| compound | space group | system | method | calculated band-gap energy [eV] | experiment |
|---|---|---|---|---|---|
| Cd₄Te₃O₁₁(TeO₃) | P1̄ | - | HSE | 3.7 | - |
| CdZn4S5 | I-4 | start: r²SCAN | GW (G₀W₀@r2SCAN) | 3.3 | CdZn4S5 (alloy, F-43m): band gap 3.25 eV (film, 190 nm, optical absorption) |
| Ca4Ta2O9 | P-3c1 | - | HSE | 6.3 | - |
| Ge₃As₂Te₆ | R3̄m | - | G0W0 with spin-orbit coupling | 0.3 | - |